Computed values

- TaNb3AsBi3 (Pmm2, #25), [010] axis strained uniaxially by -2.4%: MACE-MPA-0 (machine-learned potential) (remark: without LO-TO splitting) top optical phonon 205 cm⁻¹
- Ru-Al compound RuAl3 (Pm-3n, #223): PET-OMAD-S (machine-learned potential) (remark: without LO-TO splitting) top optical phonon 581 cm⁻¹
- zinc-blende InSb (F-43m), +3% biaxial strain in the (001) plane: r²SCAN (remark: without LO-TO splitting) top optical phonon 168 cm⁻¹ [expt.: unstrained InSb (zincblende, F-43m): highest zone-centre phonon 179.6 cm⁻¹ (300 K, polarized micro-Raman)]
- BaTeF6 (C2/m, #12), at the lattice parameters of SrTeF6: HSE (remark: without LO-TO splitting) top optical phonon 562 cm⁻¹
- SnSr2SiGe (Pm, #6): GGA-PBEsol (remark: without LO-TO splitting) top optical phonon 339 cm⁻¹
- Al2Au2SeS3 (C2, #5): r²SCAN (remark: without LO-TO splitting) top optical phonon 418 cm⁻¹
- Cs2K2CdP2 (R-3m): PET-MAD-S 1.6 (machine-learned potential) (remark: without LO-TO splitting) top optical phonon 342 cm⁻¹
- Mg-Ag compound MgAg5 (F-43m, #216): GGA-PBEsol (remark: without LO-TO splitting) top optical phonon 280 cm⁻¹
- Ag2Y2Ba2SeS5 (Cm, #8), at the lattice parameters of Ba2La2Ag2SeS5: GGA-PBEsol (remark: without LO-TO splitting) top optical phonon 255 cm⁻¹
- La-Pt-In compound LaPtIn3 (I4mm, #107), (001) in-plane biaxial strain of +2%: HSE (remark: without LO-TO splitting) top optical phonon 192 cm⁻¹
- francium iron fluoride (FrFeF6) (R-3m, #166), at the lattice parameters of FrRuF6: HSE03 (remark: without LO-TO splitting) top optical phonon 681 cm⁻¹
- ZnAsS3 (C2/m, #12), under biaxial strain of +1.5% in the (001) plane, other dimensions fixed: HSE06+D3 (remark: without LO-TO splitting) top optical phonon 434 cm⁻¹
- Zn2Cd2SeS3 (C2, #5), at the lattice parameters of Mg2Zn2SeS3: r²SCAN (remark: without LO-TO splitting) top optical phonon 337 cm⁻¹
- V-Mo-Mn-Cr compound V6Mo3MnCr2 (Cmmm, #65), [010] axis strained uniaxially by +1.2%: GGA-PBEsol (remark: without LO-TO splitting) top optical phonon 338 cm⁻¹
- zinc tin antimonide (ZnSnSb2) (I-42d, #122), (110) in-plane biaxial strain of +1.5%: r²SCAN (remark: without LO-TO splitting) top optical phonon 192 cm⁻¹
- FeB-type HfSi (Pnma), at 7.5 GPa: GGA-PBEsol (remark: without LO-TO splitting) top optical phonon 444 cm⁻¹
- magnesium lanthanum hafnium oxide (MgLa2HfO6) (R3, #146): MACE-MPA-0 (machine-learned potential) (remark: without LO-TO splitting) top optical phonon 679 cm⁻¹
- Sc-Ni-Cu compound Sc3NiCu2 (P4/mmm, #123): PET-OMat-S (machine-learned potential) (remark: without LO-TO splitting) top optical phonon 238 cm⁻¹
- WTaGeSi3 (P4mm, #99), (100) in-plane biaxial strain of -1.6%: GGA-PBEsol (remark: without LO-TO splitting) top optical phonon 404 cm⁻¹
- Cd2MgPClI2 (Pm, #6): GGA-PBEsol (remark: without LO-TO splitting) top optical phonon 356 cm⁻¹
- magnesium lead sulfide (Mg2Pb3S5) (R-3m, #166), +2% [1-100] uniaxial strain, lateral dimensions fixed: MACE-MPA-0 (machine-learned potential) (remark: without LO-TO splitting) top optical phonon 322 cm⁻¹
- LaAuO2 (R-3m), +1.5% biaxial strain in the (0001) plane: r²SCAN (remark: without LO-TO splitting) top optical phonon 635 cm⁻¹
- Ca2HgNSb (P4/mmm): HSE12 (remark: without LO-TO splitting) top optical phonon 459 cm⁻¹
- Ru-Pt-Ni compound Ru2PtNi (Pmmm, #47): PET-OMAD-S (machine-learned potential) (remark: without LO-TO splitting) top optical phonon 230 cm⁻¹
- Lu-Pd-Ag compound Lu2PdAg (P4/mmm, #123): MACE-MPA-0 (machine-learned potential) (remark: without LO-TO splitting) top optical phonon 93 cm⁻¹
- palladium copper arsenide (PdCu4As) (F-43m, #216): r²SCAN (remark: without LO-TO splitting) top optical phonon 353 cm⁻¹
- thallium vanadium selenide (Tl3VSe4) (I-43m, #217): r²SCAN (remark: without LO-TO splitting) top optical phonon 374 cm⁻¹ [expt.: highest zone-centre phonon 366 cm⁻¹ (at 300 K, by Raman spectroscopy)]
- strontium ruthenium cadmium oxide (Sr2RuCdO6) (C2/m, #12): r²SCAN (remark: without LO-TO splitting) top optical phonon 729 cm⁻¹
- scandium cobalt boride (ScCo3B2) (P6/mmm, #191), +3% [11-20] uniaxial strain, lateral dimensions fixed: MACE-MPA-0 (machine-learned potential) (remark: without LO-TO splitting) top optical phonon 672 cm⁻¹
- Hg2Cd3S4Te (Imm2, #44): r²SCAN (remark: without LO-TO splitting) top optical phonon 268 cm⁻¹
- Ag2SeI4 (I4/m, #87), at the lattice parameters of Ag2TeI4: r2SCAN+D3(BJ)-ATM (remark: without LO-TO splitting) top optical phonon 139 cm⁻¹
- potassium osmium fluoride (KOsF6) (R-3, #148): GGA-PBEsol (remark: without LO-TO splitting) top optical phonon 667 cm⁻¹